GGA-PBE gives I substituting for Se (site 1 of 2) in S2SeZn3 in P3m1, #156 (sublattice concentration 1/8) a lattice constant a of 3.943 Å, a lattice constant c of 19.43 Å, a mean distance from the doped site to its 4 nearest neighbours of 2.794 Å and a change in volume per atom of 2.485 %. GGA-PBE predicts that LaPbSn2 in P4/mmm, #123 has a resistivity times mean free path, ρλ (in the basal plane) of 10.80 10⁻¹⁶ Ω m², a resistivity times mean free path, ρλ (along c) of 10.62 10⁻¹⁶ Ω m², an energy of mixing from LaSn3 and LaPb3 in the Pm-3m structure of 7.203 meV/atom, a shear modulus (Hill average) of 24.20 GPa, a Young's modulus (Hill average) of 62.82 GPa and a Poisson's ratio (Hill average) of 0.298. GGA-PBE predicts that the (11-20) surface of ferroelectric LiNbO3 (7.8 Å slab) has a mean distance to the nearest neighbour of 1.879 Å, a distance between the film's outermost nuclei of 8.159 Å and a shortest distance between two atoms of 1.769 Å. PBE0@PBE predicts that the (11-20) surface of ordered Mg0.5Cd0.5S in P3m1, #156 (8.2 Å slab) has a calculated band gap of 4.2 eV. PBE+D3(BJ) gives a sheet of Y2Bi2Se3Te3 in Cm (1 layer) a hole mass (harmonic mean over directions) of 0.465 m_e. HSE06@PBE predicts that the (11-20) surface of Al3As2Sb in P3m1, #156 (4.2 Å slab) has an electron affinity of 3.4 eV. WC gives the (11-20) surface of A-type Y2O3 in P-3m1 (5.5 Å film) (remark: doubtful: it includes the strain energy of another functional's geometry) a surface energy of 1.6 J/m2. As measured, Y2O3 (cubic, Ia-3) has a mean surface energy of 1.66 J/m² (surface enthalpy). rSCAN gives the (11-20) surface of C2NbTi in R-3m, #166 (9.3 Å slab) a density of states within about 0.2 eV of the Fermi level of 0.340 states/eV per atom. rev-vdW-DF2 gives Sb substituting for W in ordered W0.5Mo0.5Te2 in P-6m2, #187 (sublattice concentration 1/4) a lattice constant a of 3.532 Å, a lattice constant c of 14.55 Å, a mean distance from the doped site to its 6 nearest neighbours of 2.993 Å and a change in volume per atom of 5.073 %. SevenNet-0 (machine-learned potential) predicts that Br2Cd3Cl2F2 in Fmmm, #69 has a bulk modulus of 28 GPa. HSE06@PBE gives a two-dimensional crystal of OSn in Pmn21, #31 (1L) a calculated smallest direct gap of 3.611 eV. In the lab, bulk OSn (P4/nmm) shows a smallest direct gap of 2.27 eV. r2SCAN meta-GGA gives the (11-20) surface of As2CdSn in R-3m, #166 (8.0 Å slab) a density of states within about 0.2 eV of the Fermi level of 0.417 states/eV per atom. GGA-PBE predicts that ordered W0.75Mo0.25Si2 in Immm, #71 has a density of states within about 0.4 eV of the Fermi level of 0.132 states/eV per atom. AM05 gives a neutral Zn vacancy in CdMgO3Zn in P3m1, #156 (24-site supercell) a net spin moment of the cell of 2 μB and a largest spin moment on one atom of 0.420 μB. GGA-PBE predicts that Ni substituting for Ga in ordered Ga0.25Al0.75As in P-4m2, #115 (sublattice concentration 1/4) (remark: doubtful: the moment doesn't fit the electron count, so bands are partly filled on this k-mesh) has a net spin moment of the cell of 1.592 μB and a largest spin moment on one atom of 0.702 μB. GGA-PBE predicts that SSeSn in Imma, #74 (remark: doubtful: the cells may differ in a second way, such as a distortion that only some of them made, so their differences needn't come from the stated change) has a calculated band gap of 0.4 eV. In experiments on SSeSn (alloy, P-3m1), the band gap is 1.59 eV (nanostructure, diffuse reflectance).